DFT results

Calculations on Sc6As2PSe3 (space group C2/m, No. 12) (-1.2% uniaxial strain along [100]) with HSE03 yield a calculated band gap E_g of 0.00 eV. With HSE, we obtain for RuIrNiAl3 (space group P3m1, No. 156) (on the lattice of RuCoNiAl3) a calculated band gap E_g of 0.00 eV. Calculations on Hf2TiRh (space group P4/mmm, No. 123) with WC yield a calculated band gap E_g of 0.00 eV. Calculations on Cd2Zn3S3Se2 (space group R3m) with HSE yield a calculated band gap E_g of 1.81 eV. With RS-DDH, we obtain for Zr2Ni2GaSb (space group I-42d, No. 122) a calculated band gap E_g of 0.67 eV. Calculations on In3AlPSb3 (space group P3m1) with HSE yield a calculated band gap E_g of 0.00 eV. With HSE, we obtain for trigonal barium silicide (space group P-3m1, No. 164) (+1.5% biaxial strain in the (10-10) plane, other dimensions held) a calculated band gap E_g of 0.00 eV. Experiment gives unstrained BaSi2 (Pnma) a band gap of 1.24 eV (diffuse reflectance). Calculations on Ti2MnB6 (space group R-3m, No. 166) with r²SCAN yield a calculated band gap E_g of 0.00 eV. With WC, we obtain for ordered In0.75Al0.25Sb0.25As0.75 (space group Pmm2, No. 25) a calculated band gap E_g of 0.00 eV. Calculations on SrO3 (space group Aea2, No. 41) with HSE yield a calculated band gap E_g of 4.42 eV. With r²SCAN, we obtain for Pb3Zn2S2Se3 (space group R3m, No. 160) (on the lattice of Pb3Sn2S2Se3) a calculated band gap E_g of 0.65 eV. Calculations on BaMgAlSn2 (space group I-4m2, No. 119) (+1.5% shear strain between [001] and [100]) with TASK yield a calculated band gap E_g of 0.00 eV. With HSE12s, we obtain for CdLa3O (space group Pm-3m, No. 221) (+2% uniaxial strain along [110]) a calculated band gap E_g of 0.00 eV. With HSE, we obtain for BaLa2Ga3 (space group P4/mmm, No. 123) (on the lattice of CaLa2Ga3) a calculated band gap E_g of 0.00 eV. Calculations on RbMgAgTe2 (space group I-4m2, No. 119) with GGA-PBEsol yield a calculated band gap E_g of 1.47 eV. With HSE, we obtain for CaCo2Ge2 (space group I4/mmm) a calculated band gap E_g of 0.00 eV.